Simulation summary

Al4CdCaGe2 in R-3m, #166 was studied in GGA-PBEsol, where its density of states within about 0.2 eV of the Fermi level equals 0.220 states/eV per atom. Within GGA-PBEsol, YBO2Se in Cmc21 (-1.2% uniaxial strain along [010]) is found to have a volume of 19 Å³/atom. PtRhMnTa in Pmmm, #47 (parallel spin alignment) was studied in PBEsol+SOC, where its largest spin moment on one atom equals 2.327 μB and its largest orbital moment on one atom, in size equals 0.034 μB. Within LDA, Ni2NpGe2 in I4/mmm, #139 is found to have a density of states within about 0.4 eV of the Fermi level of 1.896 states/eV per atom and a largest spin moment on one atom of 3.481 μB. Ga2Mg in I4/mmm, #139 was studied in WC, where its density of states within about 0.2 eV of the Fermi level equals 0.375 states/eV per atom. Zr6CN4O in C2, #5 (+3% isotropic strain within the (001) plane) was studied in GGA-PBEsol, where its density of states within about 0.4 eV of the Fermi level equals 0.316 states/eV per atom, its energy relative to the unstrained cell equals 28.73 meV/atom and its mean in-plane stress, positive in tension equals 12.34 GPa. Within r²SCAN+rVV10, molybdenum trioxide-II is found to have a median energy of the optical transitions of 5.894 eV. In experiments on LiInO2 (I41/amd), the optical gap is 4.0 eV (from a Tauc plot, at an unstated temperature, by diffuse reflectance, on a powder). lithium indium oxide in R-3m, #166 was studied in HSE, where its theoretical band gap equals 3.4 eV. AlTiHf in P63/mmc, #194 was studied in HSE, where its theoretical band gap equals 0.0 eV. Within r²SCAN+rVV10, MoSeTe in Cm, #8 (-0.5% isotropic strain within the (100) plane) is found to have a hole mass (harmonic mean over directions) of 1.255 m_e, an energy relative to the unstrained cell of 0.771 meV/atom and a mean in-plane stress, positive in tension of -0.935 GPa. C4H8N2O2Se in P-1, #2 (at a pressure of 4.5 GPa) was studied in HSE06+D3, where its theoretical band gap equals 3.0 eV. Cu3Ni4 in I4/mmm, #139 (-0.75% isotropic strain within the (001) plane) was studied in GGA-PBEsol, where its volume equals 11 Å³/atom. WNb2Si3C6 in P3m1, #156 was studied in HSE12s, where its density of states within about 0.4 eV of the Fermi level equals 0.216 states/eV per atom. Within GGA-PBEsol, VTaZr2Ge2 in Immm, #71 is found to have a formation energy of -0.7 eV/atom. When C6H11NO5 (P1) at ambient pressure is measured, the volume is 8.15 Å³/atom (150 K, diffraction). Within PET-OMat-S+D3(BJ) (machine-learned potential), C6H11NO5 in P1 (at 4 GPa) is found to have a volume of 7 Å³/atom. Sc5BiSe4 in Immm (+1% biaxial strain in the (001) plane) was studied in r²SCAN, where its volume equals 22 Å³/atom. Within EAM (force field), Ag3NiCo2 in P3m1, #156 is found to have an elastic constant C44 of 37.03 GPa, a Poisson's ratio (Hill average) of 0.354, a longitudinal speed of sound in a polycrystal of 4.450 km/s, a transverse speed of sound in a polycrystal of 2.118 km/s and an elastic Debye temperature of 292.0 K. Li2MnZrSe4 in P2/m (spins alternating (001) planes) was studied in r²SCAN, where its lattice constant a equals 6.676 Å, its lattice constant b equals 3.848 Å, its lattice constant c equals 6.745 Å, its density equals 4.830 g/cm³ and its mean distance to the nearest neighbour equals 2.704 Å. Al3InSbAs3 in P3m1, #156 was studied in GGA-PBEsol, where its volume equals 26 Å³/atom. PbHfN2 in P4/nmm (on the lattice of BaHfN2) was studied in vdW-DF-cx, where its electron effective mass equals 0.26 m_e. In experiments on CO2 (solid, Pa-3) at ambient pressure, the Young's modulus is 13.12 GPa (80 K). carbon dioxide in P42/mnm, #136 (at a pressure of 1.5 GPa) was studied in PET-MAD-S 1.6+D3(BJ) (machine-learned potential), where its shear modulus (Hill average) equals 7.19 GPa, its Young's modulus (Hill average) equals 19.12 GPa, its elastic constant C11 equals 21.48 GPa, its elastic constant C12 equals 18.15 GPa, its elastic constant C13 equals 15.72 GPa and its elastic constant C33 equals 26.86 GPa. Al4Nb in I4/m, #87 was studied in PET-MAD-S 1.6 (machine-learned potential) (remark: doubtful: the cell is unstable against strain in DFT), where its shear modulus (Hill average) equals 57.88 GPa, its Young's modulus (Hill average) equals 145.8 GPa, its elastic constant C11 equals 151.2 GPa, its elastic constant C12 equals 78.17 GPa, its elastic constant C13 equals 76.41 GPa and its elastic constant C33 equals 146.2 GPa. Within MACE-MPA-0 (machine-learned potential), Hf4Pd in I4/mmm is found to have a volume of 21 Å³/atom. Within HSE12s, ScRh2Ga4 in R-3m is found to have a density of states within about 0.2 eV of the Fermi level of 0.354 states/eV per atom.